K2Li2RhO4 in C2/m, Na substituting for Li, 12.5% Na / optB88-vdW / computed widest DOS gap near the Fermi level E$_F$: 0.962 eV / computed energy of the lowest unoccupied state relative to the highest occupied state: 0.000 eV
NaSe (sodium diselenide) in P6$_3$/mmc, hexagonal, Sb substituting for Se, 1 out of 16 / HSE06 hybrid DFT / computed widest DOS gap near the Fermi level E$_F$: 0.324 eV / computed energy of the lowest unoccupied state relative to the highest occupied state: 0.000 eV / net μ$_{spin}$ per cell: 1 μ_B / maximum site-projected spin moment: 0.440 μ_B
SnZnO$_2$ in P-1, triclinic, neutral Sn interstitial, supercell of 32 atoms / r2SCAN+rVV10 / computed widest DOS gap near the Fermi level E$_F$: 0.646 eV / computed energy of the lowest unoccupied state relative to the highest occupied state: 0.646 eV
La4MnOS6 in P63mc, neutral S vacancy (3-fold site), 24-atom cell / DD-RSH-CAM (remark: not the ground state) / computed widest DOS gap near the Fermi level E$_F$: 2.020 eV / computed energy of the lowest unoccupied state relative to the highest occupied state: 0.801 eV / net μ$_{spin}$ per cell: 10 μ_B / maximum site-projected spin moment: 4.601 μ_B
Lu$_2$ScAlO$_6$ in R3, rhombohedral / HSE06 hybrid DFT / computed widest DOS gap near the Fermi level E$_F$: 5.832 eV / computed energy of the lowest unoccupied state relative to the highest occupied state: 5.832 eV
PbHgSSe in P3m1, trigonal, Sb substituting for Pb, 25% Sb substitution / r2SCAN meta-GGA / computed widest DOS gap near the Fermi level E$_F$: 0.861 eV / computed energy of the lowest unoccupied state relative to the highest occupied state: 0.000 eV
Mo3Se4 in R-3 / HISS / computed widest DOS gap near the Fermi level E$_F$: 1.491 eV / computed energy of the lowest unoccupied state relative to the highest occupied state: 0.099 eV; vs expt.: band gap = 0 eV (Chevrel phase, a metal, no gap)
CsNa$_2$H$_3$ in Immm, orthorhombic, neutral H vacancy (4-fold site), supercell of 30 atoms / HSE06 hybrid DFT / computed widest DOS gap near the Fermi level E$_F$: 2.259 eV / computed energy of the lowest unoccupied state relative to the highest occupied state: 1.182 eV / net μ$_{spin}$ per cell: 1 μ_B / maximum site-projected spin moment: 0.019 μ_B
BaRh$_2$F$_{12}$ in P-1, triclinic, neutral F vacancy (site 5 of 6), supercell of 30 atoms / r2SCAN+D3(BJ) / computed widest DOS gap near the Fermi level E$_F$: 0.622 eV / computed energy of the lowest unoccupied state relative to the highest occupied state: 0.111 eV
BeSiSb$_2$ in I-42d, tetragonal, Ge substituting for Si, 10% Ge substitution / HSE06 hybrid DFT / computed widest DOS gap near the Fermi level E$_F$: 0.846 eV / computed energy of the lowest unoccupied state relative to the highest occupied state: 0.846 eV
K$_2$PdF$_3$Cl in Amm2, orthorhombic, neutral Cl antisite on the Pd site, supercell of 28 atoms / DD-r2SCANH / computed widest DOS gap near the Fermi level E$_F$: 2.696 eV / computed energy of the lowest unoccupied state relative to the highest occupied state: 1.359 eV / net μ$_{spin}$ per cell: 1 μ_B / maximum site-projected spin moment: 0.289 μ_B
wolframite-type indium vanadate in P2/c, monoclinic, Fe substituting for vanadium, 1 out of 4 / HSE06 hybrid DFT / computed widest DOS gap near the Fermi level E$_F$: 2.470 eV / computed energy of the lowest unoccupied state relative to the highest occupied state: 2.470 eV / net μ$_{spin}$ per cell: 3 μ_B / maximum site-projected spin moment: 2.585 μ_B
delafossite silver indium oxide in R-3m, rhombohedral, Fe substituting for In, 1 out of 7 / DFT-LDA (remark: doubtful: the result may owe much to the strain of another method's geometry) / computed widest DOS gap near the Fermi level E$_F$: 0.500 eV / computed energy of the lowest unoccupied state relative to the highest occupied state: 0.000 eV; vs expt.: undoped AgInO2 (3-layer polytype, R-3m): band gap = 2.1 eV (powder, diffuse reflectance)
MgPb$_2$Sn$_2$Se$_5$ in Imm2, orthorhombic, neutral Se vacancy (next to 4 Pb and 2 Sn), supercell of 30 atoms / r2SCAN+rVV10 / computed widest DOS gap near the Fermi level E$_F$: 0.507 eV / computed energy of the lowest unoccupied state relative to the highest occupied state: 0.507 eV
Ga$_2$Al$_3$N$_4$P in I-4m2, tetragonal / r2SCAN+D3(BJ)-ATM / computed widest DOS gap near the Fermi level E$_F$: 0.296 eV / computed energy of the lowest unoccupied state relative to the highest occupied state: 0.296 eV
Al$_7$P$_6$As in R3m, rhombohedral, neutral P vacancy (site 3 of 6), supercell of 56 atoms / PBEsol0 (remark: doubtful) / computed widest DOS gap near the Fermi level E$_F$: 0.753 eV / net μ$_{spin}$ per cell: 0.500 μ_B / maximum site-projected spin moment: 0.042 μ_B